Crystal & Symmetry & System & experimental value & Method & Result \\
\hline
CsO & Immm & - & a = 4.322, b = 6.43, c = 7.517 Å (diffraction, on the paper's own axes), density = 4.74 g/cm³ (powder, X-ray density) & DFT (PBEsol) & unit-cell parameter a 4.289 Å; unit cell dimension b 6.359 Å; unit cell dimension c 7.446 Å; calculated density 4.870 g/cm^3; ⟨d_NN⟩ 2.205 Å; average distance from Cs to its 6 nearest neighbors 2.972 Å \\
zirconium carbide & - & slab cut parallel to the (001) plane, t ≈ 9 Å, outermost Zr atoms replaced with Nb & - & DFT (PBE) & ⟨d_NN⟩ 2.178 Å; thickness excluding van der Waals radii 6.891 Å; distance from a substituted site to the nearest host atom in the film 2.037 Å \\
In2Li2S3Se & C2, no. 5 & tin incorporated on the indium sublattice, 25% Sn doping & - & DFT (PBEsol) & computed maximum bandgap in the neighbourhood of the Fermi energy 1.218 eV; computed energy gap between occupied and unoccupied states 0.000 eV \\
cobalt aluminide & - & slab cut parallel to the (110) plane, t ≈ 10 Å, outermost Al atoms replaced with Hf & - & DFT (PBE) & E_vac − E_F 4.1 eV \\